compound, space group, system, method, remark, formation energy [eV/atom], experiment
ordered Hf₀.₅Ti₀.₅O₂, No. 31, -, vdW-DF2, doubtful: it includes the strain energy of another functional's geometry, -3.6, "HfTiO4 (orthorhombic alpha-PbO2 type, disordered, Pbcn): formation enthalpy -2034 kJ/mol (powder, 298 K, oxide-melt solution calorimetry with tabulated oxide enthalpies)"
O6 Se1 V2, No. 136, -, PBE+U, -, -1.9, -
Br1 Mg1 Nb1 P1, No. 25, -, PBE, doubtful: it includes the strain energy of another functional's geometry, -0.1, -
Pb1 Se1 Te1 Zn1, No. 156, -, WC, -, -0.3, -
ordered Cs₀.₅Na₀.₅F, No. 166, -, revPBE, -, -2.8, -
TiSi, Cmmm, -, PET-OMAD-S (machine-learned potential), -, -0.6, "TiSi (orthorhombic, Pnma): formation enthalpy -39.2 kcal/mol, or -0.85 eV/atom"
yttrium vanadium germanide (YVGe₃), No. 65, -, PBE, -, -0.3, -
SnMoS4, P-6m2, -, PET-MAD-S 1.6 (machine-learned potential), doubtful: it includes the strain energy of another functional's geometry, -0.5, -
zirconium carbide (Zr₃C₂), No. 194, -, optB88-vdW, doubtful: it includes the strain energy of another functional's geometry, -0.8, -
molybdenum aluminum boride (MoAl₂B₂), No. 44, -, PBE, doubtful: it includes the strain energy of another functional's geometry, 0.0, -
lead tin oxide (PbSn₃O₄), -, 2D sheet, PW91, -, -1.3, -
C1 Si1 Ta1 V1, No. 160, -, LDA, -, -0.5, -